DFT results

HSE06@PBE predicts that the neutral V_O defect in orthorhombic NaInOS (Pmm2) (32-atom supercell) has a calculated widest gap near the Fermi level of 1.456 eV and a calculated gap between filled and empty levels of 1.456 eV. HSE06@PBE predicts that the neutral S_Se defect in monoclinic Tl3AsSe2S (Cm) (28-atom supercell) has a calculated widest gap near the Fermi level of 1.513 eV and a calculated gap between filled and empty levels of 1.513 eV. mBJ predicts that the neutral V_O defect (site 2 of 3) in orthorhombic Ta2O5 (Cmmm) (28-atom supercell) (remark: doubtful) has a calculated widest gap near the Fermi level of 1.841 eV. As measured, Ta2O5 (phase not stated) has a band gap of 4.0 eV (n-type). DFT-r2SCAN predicts that La2Ti2O7 pyrochlore has a calculated widest gap near the Fermi level of 3.271 eV and a calculated gap between filled and empty levels of 3.271 eV. Measurements on La2Ti2O7 (layered perovskite, P21) find a band gap of 4.05 eV (powder, UV-Vis diffuse reflectance). vdW-DF-C09 predicts that the Bi_Mg defect (site 1 of 2) in rhombohedral Mg2TiGeO6 (R3) (sublattice concentration 1/8) (remark: doubtful: the moment doesn't fit the electron count, so bands are partly filled on this k-mesh) has a calculated widest gap near the Fermi level of 2.311 eV and a calculated gap between filled and empty levels of 0.000 eV. DFT-r2SCAN predicts that the Cd_Ga defect in hexagonal ordered InGa0.5Al0.5O3 (P-6m2) (sublattice concentration 1/4) has a calculated widest gap near the Fermi level of 2.042 eV and a calculated gap between filled and empty levels of 0.000 eV. B3LYP predicts that rhombohedral InGaAsBi (R3m) has a calculated widest gap near the Fermi level of 0.798 eV and a calculated gap between filled and empty levels of 0.798 eV. DFT-PBEsol predicts that the neutral Si_Sn defect in zincblende Si0.5Sn0.5 (32-atom supercell) has a calculated widest gap near the Fermi level of 0.383 eV and a calculated gap between filled and empty levels of 0.383 eV. DFT-r2SCAN gives Pb3CdS4 (Pmmm) a calculated widest gap near the Fermi level of 0.303 eV and a calculated gap between filled and empty levels of 0.303 eV. PBE0 predicts that the neutral Sn_Si defect (site 1 of 9) in monoclinic ordered Sn0.1Si0.9 (Cm) (30-atom supercell) has a calculated widest gap near the Fermi level of 1.146 eV and a calculated gap between filled and empty levels of 1.146 eV. DFT (LDA) predicts that the Sn_P defect in cristobalite-type BPO4 (I-4) (sublattice concentration 1/5) has a calculated widest gap near the Fermi level of 4.163 eV and a calculated gap between filled and empty levels of 0.017 eV. DFT-PBE gives the As_Se defect (next to 3 Al) in orthorhombic ZnAl2Se4 (Ama2) (12.5% As-doped) (remark: doubtful: the moment doesn't fit the electron count, so bands are partly filled on this k-mesh) a calculated widest gap near the Fermi level of 1.031 eV and a calculated gap between filled and empty levels of 0.000 eV. As measured, undoped ZnAl2Se4 (I-4) has a band gap of 3.52 eV (13 K, optical energy gap). DFT (LDA) predicts that the Hf_Sb defect in rhombohedral BiSbSeTe2 (R3m) (sublattice concentration 1/7) has a calculated widest gap near the Fermi level of 0.399 eV and a calculated gap between filled and empty levels of 0.000 eV. DFT (LDA) gives the Hg_In defect in rhombohedral ordered In0.5Ga0.5S (R3m) (sublattice concentration 1/7) a calculated widest gap near the Fermi level of 0.461 eV and a calculated gap between filled and empty levels of 0.000 eV. DFT-PBE predicts that half-Heusler ScNiSb (F-43m) has a calculated widest gap near the Fermi level of 0.288 eV and a calculated gap between filled and empty levels of 0.288 eV. Experimentally, it has a band gap of 0.38 eV (Arrhenius fit of resistivity). DFT-r2SCAN predicts that the Br_S defect (next to 3 Cd and 1 Hg) in trigonal ordered Cd0.5Hg0.5S (P3m1) (5.56% Br-doped) has a calculated widest gap near the Fermi level of 0.520 eV and a calculated gap between filled and empty levels of 0.000 eV.